* cubic lithium antimonide (Fm-3m, no. 225): PBEsol arithmetic mean of the Voigt and Reuss shear moduli 27.95 GPa, VRH Young's modulus 65.84 GPa, second-order elastic constant C11 49.08 GPa, second-order elastic constant C12 26.57 GPa, second-order elastic constant C44 50.51 GPa
* hexagonal ordered BaAgP0.5As0.5 (P-6m2, no. 187): PBEsol arithmetic mean of the Voigt and Reuss shear moduli 34.19 GPa, VRH Young's modulus 85.15 GPa, second-order elastic constant C11 121.1 GPa, second-order elastic constant C12 39.08 GPa, second-order elastic constant C13 31.57 GPa, second-order elastic constant C33 72.43 GPa
* cubic HgLiP (F-43m, no. 216): r2SCAN+D3(BJ) (remark: doubtful) arithmetic mean of the Voigt and Reuss shear moduli 36.13 GPa, VRH Young's modulus 90.74 GPa, second-order elastic constant C11 100.6 GPa, second-order elastic constant C12 42.61 GPa, second-order elastic constant C44 41.85 GPa, ν_VRH 0.256
* orthorhombic Ni2PtMn (Pmmm, no. 47): MACE-MPA-0 (machine-learned potential) arithmetic mean of the Voigt and Reuss shear moduli 81.15 GPa, VRH Young's modulus 211.8 GPa, ν_VRH 0.305, isotropic aggregate VP 4.947 km s⁻¹, polycrystalline transverse sound velocity 2.621 km s⁻¹, Debye temperature from elastic constants 371.8 K
* rhombohedral ZrSnSe3 (R3m, no. 160): SevenNet-l3i5 (machine-learned potential) arithmetic mean of the Voigt and Reuss shear moduli 10.22 GPa, VRH Young's modulus 28.59 GPa, second-order elastic constant C11 69.08 GPa, second-order elastic constant C12 41.36 GPa, second-order elastic constant C13 35.73 GPa, second-order elastic constant C33 62.39 GPa
* cubic strontium zirconate (Pm-3m, no. 221): LDA arithmetic mean of the Voigt and Reuss shear moduli 100.4 GPa, VRH Young's modulus 253.1 GPa, second-order elastic constant C11 367.7 GPa, second-order elastic constant C12 80.37 GPa, second-order elastic constant C44 78.69 GPa; vs expt.: SrZrO3 (perovskite, Pnma): Young's modulus 170 GPa
* orthorhombic SnPb3Se4 (Cmmm, no. 65): PET-OMat-S (machine-learned potential) arithmetic mean of the Voigt and Reuss shear moduli 22.68 GPa, VRH Young's modulus 58.04 GPa, ν_VRH 0.280, isotropic aggregate VP 3.158 km s⁻¹, polycrystalline transverse sound velocity 1.746 km s⁻¹, Debye temperature from elastic constants 187.5 K
* TiFeSb (F-43m): SevenNet-0 (machine-learned potential) arithmetic mean of the Voigt and Reuss shear moduli 48.89 GPa, VRH Young's modulus 130.4 GPa, second-order elastic constant C11 207.9 GPa, second-order elastic constant C12 92.33 GPa, second-order elastic constant C44 43.72 GPa, ν_VRH 0.334
* trigonal ordered Sc0.5Ga0.25Al0.25N (P3m1, no. 156): MACE-MPA-0 (machine-learned potential) arithmetic mean of the Voigt and Reuss shear moduli 58.18 GPa, VRH Young's modulus 155.0 GPa, second-order elastic constant C11 245.6 GPa, second-order elastic constant C12 110.3 GPa, second-order elastic constant C13 115.3 GPa, second-order elastic constant C33 211.0 GPa
* cubic manganese orthosilicate (Fd-3m, no. 227): rigid-ion Morse (force field) (remark: not the ground state) arithmetic mean of the Voigt and Reuss shear moduli 80.71 GPa, VRH Young's modulus 205.5 GPa, second-order elastic constant C11 260.7 GPa, second-order elastic constant C12 96.16 GPa, second-order elastic constant C44 79.68 GPa, ν_VRH 0.273; vs expt.: Mn2SiO4 (Pnma): shear modulus 54.6 GPa (ultrasonic resonance); Mn2SiO4 (olivine, Pnma): Poisson's ratio 0.314 (single crystal, 298 K, Hill average of single-crystal constants, resonance)
* monoclinic Ni2PdRuSi4 (Pm, no. 6): SevenNet-0 (machine-learned potential) arithmetic mean of the Voigt and Reuss shear moduli 46.49 GPa, VRH Young's modulus 127.2 GPa
* hexagonal HfSiC2 (P63mc, no. 186): SevenNet-0 (machine-learned potential) arithmetic mean of the Voigt and Reuss shear moduli 67.88 GPa, VRH Young's modulus 182.0 GPa, second-order elastic constant C11 314.6 GPa, second-order elastic constant C12 150.3 GPa, second-order elastic constant C13 117.9 GPa, second-order elastic constant C33 315.6 GPa
* ScCu2InO4 (C2/m): MACE-MPA-0 (machine-learned potential) arithmetic mean of the Voigt and Reuss shear moduli 34.56 GPa, VRH Young's modulus 94.48 GPa, ν_VRH 0.367, isotropic aggregate VP 5.574 km s⁻¹, polycrystalline transverse sound velocity 2.554 km s⁻¹, Debye temperature from elastic constants 357.7 K
* monoclinic W3Nb3C5 (Cm, no. 8): PET-OMat-S (machine-learned potential) arithmetic mean of the Voigt and Reuss shear moduli 141.4 GPa, VRH Young's modulus 346.7 GPa
* Co4N (Pm-3m): PET-OMat-S (machine-learned potential) arithmetic mean of the Voigt and Reuss shear moduli 99.38 GPa, VRH Young's modulus 258.0 GPa, second-order elastic constant C11 386.7 GPa, second-order elastic constant C12 125.8 GPa, second-order elastic constant C44 82.75 GPa, ν_VRH 0.298
* rhombohedral TiSc2SrO6 (R3, no. 146): rigid-ion Morse (force field) arithmetic mean of the Voigt and Reuss shear moduli 72.51 GPa, VRH Young's modulus 188.7 GPa, second-order elastic constant C11 270.2 GPa, second-order elastic constant C12 121.2 GPa, second-order elastic constant C13 98.94 GPa, second-order elastic constant C33 248.3 GPa
* cubic Al2CoTi (Fm-3m, no. 225): PET-OMat-S (machine-learned potential) (remark: doubtful: the cell is unstable against strain in DFT) arithmetic mean of the Voigt and Reuss shear moduli 18.86 GPa, VRH Young's modulus 53.87 GPa, second-order elastic constant C11 130.3 GPa, second-order elastic constant C12 122.8 GPa, second-order elastic constant C44 46.30 GPa, ν_VRH 0.428
* trigonal Al2NP (P3m1, no. 156): PBE arithmetic mean of the Voigt and Reuss shear moduli 54.21 GPa, VRH Young's modulus 139.0 GPa, second-order elastic constant C11 171.6 GPa, second-order elastic constant C12 74.77 GPa, second-order elastic constant C13 57.12 GPa, second-order elastic constant C33 238.8 GPa
* trigonal GaScCu2O4 (P-3m1, no. 164): PBE+U arithmetic mean of the Voigt and Reuss shear moduli 46.45 GPa, VRH Young's modulus 125.0 GPa, second-order elastic constant C11 200.7 GPa, second-order elastic constant C12 74.09 GPa, second-order elastic constant C13 84.26 GPa
* Fe5Co3PtNi (Amm2): PET-OMat-S (machine-learned potential) arithmetic mean of the Voigt and Reuss shear moduli 49.30 GPa, VRH Young's modulus 133.8 GPa, ν_VRH 0.357, isotropic aggregate VP 4.709 km s⁻¹, polycrystalline transverse sound velocity 2.223 km s⁻¹, Debye temperature from elastic constants 327.0 K
* orthorhombic ordered Mg0.5Zn0.5Se (Pmc21, no. 26): MACE-MPA-0 (machine-learned potential) arithmetic mean of the Voigt and Reuss shear moduli 19.53 GPa, VRH Young's modulus 51.75 GPa, ν_VRH 0.325, isotropic aggregate VP 4.321 km s⁻¹, polycrystalline transverse sound velocity 2.202 km s⁻¹, Debye temperature from elastic constants 249.5 K
* open-framework Si (Si24) (Cmcm): LDA arithmetic mean of the Voigt and Reuss shear moduli 49.57 GPa, VRH Young's modulus 124.3 GPa, total energy with respect to the C2/m structure 27.39 meV per atom, ν_VRH 0.254, theoretical Vickers hardness (Hv, empirical model) 7.485 GPa; vs expt.: Si (Fd-3m): shear modulus 64.1 GPa, Young's modulus 163 GPa (single crystal, listed for {111} crack plane), Poisson's ratio 0.23 (polycrystal); Si (diamond, Fd-3m): Knoop hardness 1150 kgf/mm² (300 K)
* tetragonal In2LaSiGe (I4mm, no. 107): SevenNet-0 (machine-learned potential) arithmetic mean of the Voigt and Reuss shear moduli 6.50 GPa, VRH Young's modulus 18.77 GPa, second-order elastic constant C11 70.63 GPa, second-order elastic constant C12 57.37 GPa, second-order elastic constant C13 42.92 GPa, second-order elastic constant C33 72.45 GPa
* trigonal Hg2MgS2Se (P3m1, no. 156): SevenNet-0 (machine-learned potential) arithmetic mean of the Voigt and Reuss shear moduli 12.70 GPa, VRH Young's modulus 34.84 GPa, second-order elastic constant C11 64.11 GPa, second-order elastic constant C12 40.43 GPa, second-order elastic constant C13 30.50 GPa, second-order elastic constant C33 74.18 GPa